DFT results

K2Li2TiTe4 (C222)
functional: DFT (PBEsol)
heat of formation: -0.93 eV per atom

In3Al4P4As3 (R3m)
functional: r²SCAN+SOC
calculated band gap: 0.93 eV

BaCd2 (P6/mmm)
functional: optB88-vdW
calculated band gap: 0.00 eV

TiTa2Pt (Ama2)
functional: HSE06 hybrid DFT
atomic volume: 16.6 A^3/atom

Cd2Zn3S2Se3 (R3m), -1% biaxial strain in the (11-20) plane
functional: r2SCAN meta-GGA
atomic volume: 23.5 A^3/atom

LiAgGa2Se4 (I-42m), on the lattice of LiAgGa2S4
functional: DD-PBE0+SOC
calculated minimum direct energy gap: 2.166 eV
experiment: unstrained Li0.5Ag0.5GaSe2 (alloy, I-42d): band gap 2.2 eV

ScTiZr6Cu4 (I4mm), +2.4% biaxial strain in the (001) plane, other dimensions held
functional: SevenNet-l3i5 (machine-learned potential)
strain-induced change in total energy: 13.39 meV per atom
mean in-plane stress (negative in compression): 4.521 GPa

Ta3Rh5 (Cmmm), +0.8% biaxial strain in the (001) plane
functional: HSE06 hybrid DFT
density of electronic states g(E) within roughly 0.2 eV on either side of the Fermi level: 0.453 states/eV per atom
strain-induced change in total energy: 1.642 meV per atom
mean in-plane stress (negative in compression): 2.200 GPa

HfSSe (P-3m1)
functional: SCAN
calculated minimum direct energy gap: 1.854 eV

Ca3SSe2 (Immm)
functional: DFT-LDA
calculated band gap: 1.73 eV

NbNiSi (P63mc)
functional: PET-OMat-S (machine-learned potential)
atomic volume: 14.0 A^3/atom

BaMn2Bi2 (P-3m1)
functional: HISS
remark: not the ground state
largest local magnetic moment (spin contribution): 4.799 μB
experiment: BaMn2Bi2 (ThCr2Si2-type, I4/mmm): ordered moment 3.83 μB (single crystal, for Mn, 4 K, single-crystal neutron diffraction)

RhCuTe4 (P2/m), at 2 GPa
functional: PBEsol+DMFT
largest long-lived d-shell local moment in the paramagnetic state: 0.031 μB
largest instantaneous d-shell magnetic moment: 1.139 μB
m*/m_band: 1.019

Sc2AlN3 (C2/m)
functional: HSE06 hybrid DFT
heat of formation: -1.75 eV per atom

CsSiTe3 (P-1)
functional: DFT (PBEsol)
remark: doubtful
orientationally averaged electronic relative permittivity ε_r,∞: 8.769
long-wavelength index of refraction (isotropic average): 2.961

Sr5Mg (P4/mmm), on the lattice of Ca5Mg
functional: DFT (PBEsol)
calculated band gap: 0.00 eV

AuZn (P4/nmm), on the lattice of AuAl
functional: SG4
density of electronic states g(E) within roughly 0.4 eV on either side of the Fermi level: 0.327 states/eV per atom

TiNbSe4 (P2/m), +1% biaxial strain in the (001) plane
functional: rVV10
remark: without LO-TO splitting
highest phonon wavenumber at q = 0 (without LO–TO splitting): 282 cm⁻¹

Cs2BaSn2Te4 (C2/m)
functional: DFT (PBEsol)
lowest optical-branch frequency at the BZ center (negative for an imaginary mode): 35.09 cm⁻¹

Ni5Al4Si (P4/mmm)
functional: SevenNet-0 (machine-learned potential)
atomic volume: 11.9 A^3/atom

Al2PSb (Pmc21)
functional: DFT (PBEsol)
remark: doubtful
orientationally averaged electronic relative permittivity ε_r,∞: 10.45
long-wavelength index of refraction (isotropic average): 3.233

Al5C3N (P63mc), +1% uniaxial strain along [11-20], other dimensions held
functional: r²SCAN+D3(BJ)-ATM
calculated minimum direct energy gap: 1.919 eV

Ag2BiSbSe4 (P2/m)
functional: MACE-MPA-0 (machine-learned potential)
atomic volume: 24.9 A^3/atom

SrPt2Cd3 (P6/mmm)
functional: mBEEF
density of electronic states g(E) within roughly 0.2 eV on either side of the Fermi level: 0.358 states/eV per atom

Mg2STe (P3m1), -3% uniaxial strain along [0001]
functional: HSE06 hybrid DFT
atomic volume: 27.5 A^3/atom

Na3TeF (Pm-3m), -2.4% biaxial strain in the (001) plane
functional: HSE06 hybrid DFT
atomic volume: 19.9 A^3/atom

BaIrSiO6 (P312)
functional: r2SCAN meta-GGA
lowest optical-branch frequency at the BZ center (negative for an imaginary mode): 88.55 cm⁻¹

Mg5ZnS2Se2Te2 (P1)
functional: DFT (PBEsol)
bulk modulus B: 48 GPa

B5N2P2As (I-4m2), at 5 GPa
functional: BEEF-vdW
atomic volume: 9.5 A^3/atom

SrZrSO6 (P312)
functional: r2SCAN meta-GGA
remark: doubtful
hole effective mass (harmonic mean over directions): 3.486 mₑ

SnSi5 (P3m1)
functional: DFT (PBEsol)
C44: 43.75 GPa
Poisson's ratio (Voigt–Reuss–Hill average): 0.257
empirically predicted hardness H_V: 6.925 GPa
polycrystalline P-wave velocity: 6.582 km/s
v_t (polycrystal): 3.766 km/s
elastic-constant Debye temperature T_D: 443.4 K

Pb7SSe5Te (R3m)
functional: DFT-LDA
calculated minimum direct energy gap: 0.233 eV